First-principles data

LDA run on BaMgAsH (P4/nmm) finished: heat of formation = -1.0 eV atom⁻¹
r2SCAN run on double perovskite LiLa2NbO6, -0.5% biaxial strain in the (001) plane finished: low-frequency dielectric constant = 33
GFN1-xTB (tight binding) run on orthorhombic B2PAs (Pmc21), +2.4% biaxial strain in the (001) plane finished: theoretical direct band gap = 2.371 eV
r2SCANh run on rhombohedral thallium hexafluoroarsenate (TlAsF6) (R-3), -3% biaxial strain in the (11-20) plane finished: theoretical energy gap = 6.0 eV
CHGNet 0.3.0 (machine-learned potential) run on Ba3CaTa2O9 (P-3m1), +3% shear strain between [1-100] and [11-20] finished: E_strain = 2.250 meV/atom, σ_shear = 1.597 GPa
PBEsol run on RhPdZnAl (P4mm), at 12 GPa finished: cell volume per atom = 13 A^3/atom
r2SCAN+rVV10 run on trigonal SnSb4Te7 (P-3m1) finished: theoretical energy gap = 0.3 eV
PET-OMat-S (machine-learned potential) run on orthorhombic Ti3Fe6InGa2 (Immm) finished: G_VRH = 84.01 GPa, Young's modulus (Voigt–Reuss–Hill average) = 212.3 GPa, ω_max(Γ) of the simulation cell = 276.5 cm-1, energy relative to the composition-weighted average of TiFe2In and TiFe2Ga in their Fm-3m forms = 11.56 meV/atom, ν (Hill average) = 0.264, polycrystalline longitudinal sound velocity = 5.780 km s⁻¹
r2SCAN run on orthorhombic B4PAs2Sb (Pmm2) finished: effective mass of electrons = 0.29 m₀
WC run on trigonal GaBAsSb (P3m1) (remark: doubtful) finished: D(E) averaged from about 0.4 eV below to about 0.4 eV above EF = 0.141 states/eV per atom
EAM (force field) run on γ-TiCu, +1.5% biaxial strain in the (110) plane (remark: without LO-TO splitting) finished: ω_max(Γ) = 259 cm-1
HSE06 run on cubic Ni4Al3Ge (Im-3m) finished: D(E) averaged from about 0.4 eV below to about 0.4 eV above EF = 0.268 states/eV per atom, G_VRH = 73.55 GPa, Young's modulus (Voigt–Reuss–Hill average) = 193.6 GPa, ω_max(Γ) of the simulation cell = 346.1 cm-1, energy relative to the composition-weighted average of NiAl and NiGe in their Pm-3m forms = -34.65 meV/atom, ν (Hill average) = 0.316
PBEsol run on tetragonal LiSr2AsO (P4/mmm) finished: G_VRH = 43.95 GPa, Young's modulus (Voigt–Reuss–Hill average) = 105.0 GPa, second-order elastic constant C11 = 131.2 GPa, second-order elastic constant C12 = 27.60 GPa, second-order elastic constant C13 = 27.34 GPa, second-order elastic constant C33 = 95.19 GPa
BEEF-vdW run on cubic SrCaAuAs (F-43m) finished: direction-averaged hole mass mh (harmonic mean) = 0.162 m₀, G_VRH = 23.14 GPa, Young's modulus (Voigt–Reuss–Hill average) = 58.66 GPa, second-order elastic constant C11 = 100.0 GPa, second-order elastic constant C12 = 13.02 GPa
HSE12s run on rhombohedral ordered Zn0.25Hg0.75Te (R3m), on the lattice of ZnCd3Te4 finished: theoretical direct band gap = 0.386 eV
r2SCAN run on tetragonal LaZn2Sb (P4/mmm) finished: mass density = 6.794 g/cc, ⟨dNN⟩ = 3.193 Å, lattice constant a = 4.516 Å, c = 4.692 Å, average nearest-neighbor distance at the 12-coordinate Zn site = 3.235 Å
PET-OMat-S (machine-learned potential) run on cubic TaCuCo4 (F-43m) finished: incompressibility = 191 GPa
rVV10 run on orthorhombic fluorine (F) (Fmmm) finished: min. optical phonon freq. at Γ (imag. as negative) = -45.29 cm-1
PBEsol run on hexagonal Nb4ZnGaC2 (P-6m2) finished: resistivity ρ at 300 K = 37 micro-ohm cm
r2SCAN run on CsTlIn2I4 (P2/m), +1% uniaxial strain along [010], other dimensions held finished: ⟨dNN⟩ = 3.545 Å, shortest center-to-vertex distance in the In coordination polyhedron = 3.474 Å, distance from indium to the furthest atom in its first coordination sphere = 3.616 Å
DD-PBE0 run on anatase titanium dioxide, +0.75% uniaxial strain along [100] finished: theoretical direct band gap = 3.904 eV [lab value: unstrained TiO2 (anatase, I41/amd): smallest direct gap = 3.5 eV]
GFN1-xTB (tight binding) run on orthorhombic B3NP2 (Imm2), +1.2% uniaxial strain along [001] finished: E_strain = 1.468 meV/atom, axial stress under uniaxial loading (tensile positive) = 4.041 GPa
PBEsol run on In2Al3GaAs4P2 (Cm), at 4 GPa finished: theoretical energy gap = 0.7 eV
PBEsol run on tetragonal Ag2Au (I4/mmm) finished: min. optical phonon freq. at Γ (imag. as negative) = 83.99 cm-1
PET-OMat-S (machine-learned potential) run on Rh3PdGa2 (P-3m1) finished: G_VRH = 54.43 GPa, Young's modulus (Voigt–Reuss–Hill average) = 148.7 GPa, second-order elastic constant C11 = 274.8 GPa, second-order elastic constant C12 = 173.6 GPa, second-order elastic constant C13 = 114.0 GPa, second-order elastic constant C33 = 310.1 GPa
r2SCAN run on triclinic Ga3AlInBi3Sb2 (P1) finished: heat of formation = -0.1 eV atom⁻¹
r2SCAN run on tetragonal Mg2SnGeAs4 (I-4) finished: mass density = 4.284 g/cc, ⟨dNN⟩ = 2.507 Å, lattice constant a = 6.022 Å, c = 11.54 Å, average distance from As to its 4 nearest neighbors = 2.574 Å
RS-DDH run on trigonal Rb2LiIrI6 (P-3m1), at 2 GPa finished: theoretical direct band gap = 3.115 eV
sX-LDA run on tetragonal NaSbTe2 (P4mm) (remark: doubtful: the gap is so narrow that the bands may be crossed or inverted) finished: theoretical energy gap = 0.1 eV [lab value: NaSbTe2 (alloy, Fm-3m): band gap = 0.47 eV]
PET-OMat-S (machine-learned potential) run on hexagonal MgTi4SnC2 (P-6m2) finished: heat of formation = -0.6 eV atom⁻¹
r2SCAN+rVV10 run on tetragonal Y3Co2Zn (P4/mmm) finished: cell volume per atom = 20 A^3/atom
r2SCAN run on cubic Fe3Ir (Pm-3n) (remark: doubtful) finished: min. optical phonon freq. at Γ (imag. as negative) = 118.6 cm-1